Calculated properties

ordered W0.5Mo0.5O3 (space group P2_1/m, monoclinic), [001] axis strained uniaxially by -3% by PBE => maximum first-shell bond length around oxygen 1.911 Å, average lateral strain 0.852 %
KLaTi2O6 (space group Amm2), +1% uniaxial strain along [001] by PBE => maximum first-shell bond length around titanium 2.120 Å, average lateral strain -0.131 %
hexagonal BN, [1-100] axis strained uniaxially by +1.5% by LDA => E_strained − E_unstrained 4.793 meV/atom, uniaxial tensile stress (negative in compression) 12.89 GPa
HfSnSe4 (space group Cmmm) by LDA => DOS within ~0.2 eV of EF 0.238 states/eV per atom
YScGa2N4 (space group Cm) by HSE06 => calculated smallest direct gap 2.396 eV
2H-WSe2, -1.2% (0001) biaxial strain by GFN1-xTB (tight binding) => volume 18 Å3/atom; vs measured: unstrained WSe2 (P63/mmc): volume = 20.15 Å³/atom (diffraction)
chalcopyrite MgSiP2 by SevenNet-0 (machine-learned potential) => C44 32.92 GPa, Voigt-Reuss-Hill Poisson ratio ν_VRH 0.339, speed of sound (longitudinal, polycrystalline) 6.824 km/s, vt (polycrystal) 3.371 km/s, Debye temperature from elastic constants 407.1 K
MgZnHg6SeSTe6 (space group R3m), -0.75% biaxial strain in the (0001) plane by revPBE+D3(BJ) (remark: doubtful: so small a gap may close between the k-points) => calculated electronic band gap 0.0 eV
perovskite SrTaNO2, +1.2% (001) biaxial strain by PET-MAD-S 1.6 (machine-learned potential) => E_strained − E_unstrained 3.918 meV/atom, half-trace of the in-plane stress tensor (compression negative) 3.961 GPa
BeCdSi2P4 (space group I-4, tetragonal), under 4 GPa pressure by LAK (remark: doubtful) => electron band mass 0.95 m_0
ordered SnS0.6Se1.4 (space group P3m1, trigonal), -1.5% (0001) biaxial strain by SevenNet-0+D3(BJ) (machine-learned potential) => E_strained − E_unstrained 3.705 meV/atom, half-trace of the in-plane stress tensor (compression negative) -1.598 GPa
rock-salt SnTe, [110] axis strained uniaxially by +1.6% by vdW-DF-cx => E_strained − E_unstrained 0.958 meV/atom, uniaxial tensile stress (negative in compression) 0.608 GPa